Calculated properties

Compound	Symmetry	Case	Method	Remark	Result	experiment
CuNiGe4	R-3m	-	DFT-LDA	-	near-Fermi-level density of states (DOS, window half-width ≈ 0.2 eV) 0.346 states/eV per atom	-
wurtzite BAs	P63mc	at 12 GPa	r²SCAN	-	V/N 12.7 A^3/atom	BAs (F-43m) at ambient pressure: volume = 13.63 Å³/atom (diffraction)
inverse Heusler Mn₂FeGa	F4̄3m, #216	-2% biaxial strain in the (001) plane	revTPSS	-	net spin moment 1.64 μB/atom	unstrained Mn2FeGa (tetragonal Heusler (D0_22-type), I4/mmm): saturation moment per atom = 0.1775 μB (5 K, magnetometry)
orthorhombic Pb₃Ge₃Si₂	Pmm2, #25	-	GGA-PBEsol	-	lowest zone-center optical phonon frequency (negative if imaginary) 12.71 1/cm	-
ScCo2In	Cmmm	-	PBEsol+SOC	-	computed E_gap 0.00 eV	-
Hg5S4Se	I-4	-	GGA-PBEsol	without LO-TO splitting	highest-frequency Γ mode without LO–TO splitting 274 1/cm	-
rhombohedral ordered Cd₀.₂Hg₀.₄Zn₀.₄S	R3m, #160	-	Stillinger-Weber (force field)	-	G_VRH 31.43 GPa; E_VRH 83.46 GPa; elastic stiffness constant C11 128.1 GPa; elastic stiffness constant C12 59.32 GPa; elastic stiffness constant C13 55.89 GPa; elastic stiffness constant C33 129.0 GPa	-
monoclinic ordered Ba₀.₅Ca₀.₅N₂	C2, #5	-	MS-PBEl	-	near-Fermi-level density of states (DOS, window half-width ≈ 0.4 eV) 0.494 states/eV per atom	-